First-principles data

compound; space group; theory; remark; heat of formation [eV atom⁻¹]; expt.
NiRh2Ta; P4/mmm; DFT-PBEsol; -; -0.54; -
Heusler AlCu2Hf; -; r2SCAN+SOC; -; -0.36; -
PtCuSrGe2; I-4m2; optB88-vdW; doubtful: it includes the strain energy of another functional's geometry; -0.58; -
Pt3Ru6NbTa2; C2/m; DFT (r2SCAN); -; -0.48; -
Ga3AlSb3As; Pm; DFT (LDA); -; -0.15; -
BaCu2AlS4; I-42m; r2SCAN+SOC; -; -1.14; -
Rh3Zn2Sb; P-3m1; DFT (r2SCAN); -; -0.47; -
tetragonal InTe; I4/mcm; PET-OMAD-S (machine-learned potential); -; -0.26; formation enthalpy -17.2 kcal/mol (298 K)
GaZnAu4Sc2; P4/mmm; MACE-MPA-0 (machine-learned potential); -; -0.62; -
SbAsO4; I41/a; DFT (r2SCAN); -; -1.26; -
GaY3N; Pm-3m; rev-vdW-DF2; -; -1.11; -
PbNaCsF6; P312; SevenNet-l3i5 (machine-learned potential); -; -2.46; -
Ti3NbTa2C3; P3m1; hybrid DFT (HSE06); doubtful: it includes the strain energy of another functional's geometry; -0.72; -
Rb4H2O2BrCl; Pm; PBEsol+D3(BJ); -; -1.68; -
Ge2Sn2TeSSe2; Cm; DFT (LDA); doubtful: it includes the strain energy of another functional's geometry; -0.28; -
InP; I4/m; TM; doubtful: it includes the strain energy of another functional's geometry; 0.19; InP (F-43m): formation enthalpy -70.2 kJ/mol, or -0.3638 eV/atom (298 K, tin solution calorimetry)
Zn2BeSTe2; P63mc; DFT (r2SCAN); -; -0.64; -
Zn5Se3Te2; R3m; DFT (LDA); doubtful: it includes the strain energy of another functional's geometry; -0.54; -
Ti3W5; Im-3m; hybrid DFT (HSE06); doubtful: it includes the strain energy of another functional's geometry; 0.08; -
Ti5ZrO6; P-62m; DFT (LDA); doubtful: it includes the strain energy of another functional's geometry; -3.06; -
α-IrV; Cmmm; MACE-MPA-0 (machine-learned potential); -; -0.51; -
Ti3Ta2HfN6; P-6m2; PET-OMat-S (machine-learned potential); -; -1.52; -
AlNb2C; R3m; WC; doubtful: it includes the strain energy of another functional's geometry; -0.59; -
Sr3GeO5; P-43m; hybrid DFT (HSE06); -; -2.60; -
ZrAl2MgO6; P-3m1; DFT-PBEsol; -; -2.97; -
In5AsSb4; R3m; DFT-PBEsol; -; -0.08; -
Mg2Cd4ZnSe7; R3m; DFT-PBEsol; -; -0.76; -
AgPt2S3; P-3m1; r2SCAN+SOC; -; -0.42; -
LaSeCl; Pnma; DFT-PBEsol; -; -2.26; -
RuY2Ca; P4/mmm; MS-B86bl; -; -0.18; -
Al5Rh4Ru; P4/m; DFT-PBEsol; -; -1.04; -
Bi2Sb4O8S; P-1; r2SCAN+D4; -; -1.26; -